First-principles data

1. trigonal MgGeN2 (space group #156): PBEsol on HSE06 bands + SOC orientation-averaged electron mobility at 300 K 583.0 cm²/(V s), in-plane (basal) electron mobility at 300 K 630.9 cm²/(V s), c-axis component of the electron mobility tensor at 300 K 487.1 cm²/(V s), average in-plane electron mobility at 300 K (strain plane) 630.9 cm²/(V s), 300 K electron mobility, perpendicular to the plane of strain 487.1 cm²/(V s)
2. alpha-CaF2, ε_[001] = +0.5%, uniaxial: DFT-PBEsol cell volume per atom 13.4 Å3/atom; vs lab value: unstrained CaF2 (Fm-3m): volume 13.59 Å³/atom (diffraction)
3. hexagonal MgZnO2 (space group #187), -1% biaxial strain parallel to (0001): DFT (LDA) strain-induced change in total energy 1.887 meV per atom, average of the two in-plane principal stresses (tension taken as positive) -2.845 GPa
4. CdZrO3 (space group R-3): DFT-PBEsol (remark: doubtful) directionally averaged hole effective mass (harmonic mean) 1.671 m0
5. TaNbSi (space group P3m1): DFT-r2SCAN bulk modulus B 165 GPa
6. hexagonal Mo2CSi (space group #187): DFT-PBE density of states within about 0.2 eV of the Fermi energy 0.399 states/eV per atom, average Fermi velocity 4.193 10⁵ m/s
7. AlB2-type TiB2: MACE-MPA-0 (machine-learned potential) cell volume per atom 8.5 Å3/atom; vs lab value: volume 8.59 Å³/atom (diffraction)
8. cubic Rb3Sb (space group #225), fixed K3Sb cell: DFT-PBEsol (remark: doubtful) ε(0) 13.7
9. TaW2CN2 (space group P-6m2), on the lattice of TaNb2CN2: DFT-PBEsol mean nearest-neighbour distance 2.221 Å, mean distance between the tungsten site and the 6 closest atoms 2.218 Å
10. hcp Hf, pressure: 1.5 GPa: DFT-PBEsol Debye temperature derived from elastic moduli 241.5 K; vs lab value: Hf (P63/mmc) at ambient pressure: Debye temperature 252 K (compiled low-temperature limit)
11. tetragonal LiZnPS4 (space group #82), pressure: 1.5 GPa: DFT-PBEsol a-axis lattice constant 5.628 Å, lattice constant c 8.805 Å, mass density 2.757 g/cm3, mean nearest-neighbour distance 2.130 Å, min. S–1NN distance 2.048 Å, maximum first-shell S–neighbour separation r_max 2.370 Å; vs lab value: LiZnPS4 (I-4) at ambient pressure: a = 5.738, c = 8.914 Å (diffraction)
12. rutile GeO2 (space group #136), +3% biaxial strain parallel to (100): PBE0@PBE theoretical E_gap 3.58 eV; vs lab value: unstrained GeO2 (rutile, P42/mnm): band gap 4.68 eV (10 K, optical absorption)
13. MoRuRhAl (space group P4mm), on the lattice of NbRuRhAl: DFT-PBEsol density of states within about 0.2 eV of the Fermi energy 0.788 states/eV per atom, average Fermi velocity 3.626 10⁵ m/s, intraband plasma frequency ωp (isotropic average) 4.902 eV, free-carrier plasma energy in the ab plane 5.265 eV, c-axis unscreened plasma energy 4.083 eV, direction-averaged ρλ 8.881 10⁻¹⁶ Ω m²
14. tetragonal LuAu2 (space group #139): WC theoretical E_gap 0.00 eV
15. cubic Li2CuPb (space group #216): DFT (LDA) density of states within about 0.2 eV of the Fermi energy 0.248 states/eV per atom, average Fermi velocity 10.47 10⁵ m/s, polycrystalline shear modulus in the Voigt-Reuss-Hill approximation 33.14 GPa, isotropic Young's modulus in the Voigt–Reuss–Hill (VRH) scheme 83.86 GPa, elastic stiffness c11 80.15 GPa, elastic stiffness c12 49.22 GPa
16. cubic Hf3NbC4 (space group #221): DFT-PBEsol cell volume per atom 11.9 Å3/atom
17. NaZnGe (space group P4/nmm): DFT-r2SCAN bulk resistivity × MFP, c direction 49.00 10⁻¹⁶ Ω m², VRH Poisson's ratio 0.271, speed of sound (longitudinal, polycrystalline) 3.849 km/s, polycrystalline shear wave velocity 2.158 km/s, Debye temperature derived from elastic moduli 262.9 K
18. cubic CaPb3S4 (space group #221): DFT-PBEsol polycrystalline shear modulus in the Voigt-Reuss-Hill approximation 32.97 GPa, isotropic Young's modulus in the Voigt–Reuss–Hill (VRH) scheme 83.75 GPa, maximum phonon frequency at Γ (simulation cell) 174.9 cm-1, ΔH_mix relative to CaS (Fm-3m) and PbS (Fm-3m) 9.393 meV per atom, VRH Poisson's ratio 0.270, speed of sound (longitudinal, polycrystalline) 3.995 km/s
19. hexagonal ZnCu (space group #194): DFT-r2SCAN density of states within about 0.2 eV of the Fermi energy 0.292 states/eV per atom, intraband plasma frequency ωp (isotropic average) 9.195 eV, free-carrier plasma energy in the ab plane 9.068 eV, c-axis unscreened plasma energy 9.445 eV, direction-averaged ρλ 7.208 10⁻¹⁶ Ω m², ρ0λ within the basal plane 6.994 10⁻¹⁶ Ω m²
20. Zr2N2S (space group P-3m1): PBEsol on HSE06 bands + SOC hole mobility in the ab plane at 300 K 196.3 cm²/(V s), μh along c at 300 K 233.5 cm²/(V s), in-plane averaged hole mobility μh (strained plane, T = 300 K) 196.3 cm²/(V s), hole mobility perpendicular to the strained plane at 300 K 233.5 cm²/(V s)
21. c-BP: DFT-PBEsol cell volume per atom 11.5 Å3/atom; vs lab value: volume 11.77 Å³/atom (diffraction)
22. rhombohedral CuScO2 (space group #166): DFT (LDA) cell volume per atom 10.1 Å3/atom; vs lab value: CuScO2 (P63/mmc): volume 12.74 Å³/atom (290 K, diffraction)
23. osbornite (TiN), ε_[111] = -2%, uniaxial: DFT-r2SCAN cell volume per atom 9.4 Å3/atom; vs lab value: unstrained TiN (Fm-3m): volume 9.49 Å³/atom (diffraction)
24. ZB InP, pressure: 3 GPa: GLLB-SC directionally averaged hole effective mass (harmonic mean) 0.199 m0; vs lab value: InP (F-43m) at ambient pressure: hole mass 0.56 m_e (300 K)